1. wurtz-stannite CdAg2GeS4: HSE06 with spin-orbit coupling where it matters, averaged at 300 K, over all directions ⟨m_h*⟩ (HSE06) 0.89 m0
2. InMg2AgTe4 (space group I-42m): HSE06 with spin-orbit coupling where it matters, averaged at 300 K, over all directions ⟨m_h*⟩ (HSE06) 0.68 m0
3. Te17Se12 (space group P1): HSE06 with spin-orbit coupling where it matters, averaged at 300 K, over all directions ⟨m_h*⟩ (HSE06) 0.93 m0
4. ordered CdSe0.2S0.8 (space group Cmc21), carriers: holes: HSE06 with spin-orbit coupling where it matters, averaged at 300 K ⟨m_h*⟩ (HSE06) 1.19 m0
5. Mg2Si (space group Fm-3m): HSE06 with spin-orbit coupling where it matters, averaged at 300 K, over all directions ⟨m_h*⟩ (HSE06) 0.41 m0; vs expt.: hole mass 0.87 m_e (quoted from Madelung's handbook)
6. HgBeTe2 (space group I-42d): HSE06 with spin-orbit coupling where it matters, averaged at 300 K, over all directions ⟨m_h*⟩ (HSE06) 0.45 m0
7. GaP: HSE06 with spin-orbit coupling where it matters, averaged at 300 K, over all directions ⟨m_h*⟩ (HSE06) 0.50 m0; vs expt.: hole mass 0.6 m_e (weighted average)
8. Ga2CuAsSe2 (space group I-4m2): HSE06 with spin-orbit coupling where it matters, averaged at 300 K, over all directions ⟨m_h*⟩ (HSE06) 0.57 m0
9. TaCuS3 (space group Pnma): HSE06 with spin-orbit coupling where it matters, averaged at 300 K, over all directions ⟨m_h*⟩ (HSE06) 1.15 m0
10. SnAu2ZnTeS3 (space group Cm): HSE06 with spin-orbit coupling where it matters, averaged at 300 K, over all directions ⟨m_h*⟩ (HSE06) 0.86 m0
11. InAg2BSe4 (space group I-4): HSE06 with spin-orbit coupling where it matters, averaged at 300 K, over all directions ⟨m_h*⟩ (HSE06) 0.83 m0
12. ordered CdTe0.75S0.25 (space group Pmm2): HSE06 with spin-orbit coupling where it matters, averaged at 300 K, over all directions ⟨m_h*⟩ (HSE06) 0.41 m0
13. ZnAg3F6 (space group P21/c): HSE06 with spin-orbit coupling where it matters, averaged at 300 K, over all directions (remark: without spin-orbit coupling) ⟨m_h*⟩ (HSE06) 26.65 m0
14. CaCd2P2 (space group P-3m1): HSE06 with spin-orbit coupling where it matters, averaged at 300 K, over all directions ⟨m_h*⟩ (HSE06) 0.57 m0
15. DyCuOSe (space group P4/nmm): HSE06 with spin-orbit coupling where it matters, averaged at 300 K, over all directions (remark: without spin-orbit coupling) ⟨m_h*⟩ (HSE06) 0.71 m0
16. Ag2CdGeTe2S2 (space group C2): HSE06 with spin-orbit coupling where it matters, averaged at 300 K, over all directions ⟨m_h*⟩ (HSE06) 0.58 m0
17. ZnCu2SiTe2S2 (space group C2), carriers: holes: HSE06 with spin-orbit coupling where it matters, averaged at 300 K, over all directions ⟨m_h*⟩ (HSE06) 0.54 m0
18. CdBaP (space group C2/m): HSE06 with spin-orbit coupling where it matters, averaged at 300 K, over all directions ⟨m_h*⟩ (HSE06) 1.41 m0
19. TlTeS (space group P21/c), carriers: holes: HSE06 with spin-orbit coupling where it matters, averaged at 300 K, over all directions ⟨m_h*⟩ (HSE06) 0.34 m0
20. LuPrSe3 (space group Pnma): HSE06 with spin-orbit coupling where it matters, averaged at 300 K, over all directions (remark: without spin-orbit coupling) ⟨m_h*⟩ (HSE06) 0.57 m0
21. ordered InSb0.5P0.5 (space group I-42d): HSE06 with spin-orbit coupling where it matters, averaged at 300 K, over all directions ⟨m_h*⟩ (HSE06) 0.35 m0
22. Al2SrTe4 (space group I422): HSE06 with spin-orbit coupling where it matters, averaged at 300 K, over all directions ⟨m_h*⟩ (HSE06) 0.53 m0
23. IrSbS (space group Pca21): HSE06 with spin-orbit coupling where it matters, averaged at 300 K, over all directions ⟨m_h*⟩ (HSE06) 0.77 m0
24. BeP2 (space group C2/c): HSE06 with spin-orbit coupling where it matters, averaged at 300 K, over all directions ⟨m_h*⟩ (HSE06) 0.43 m0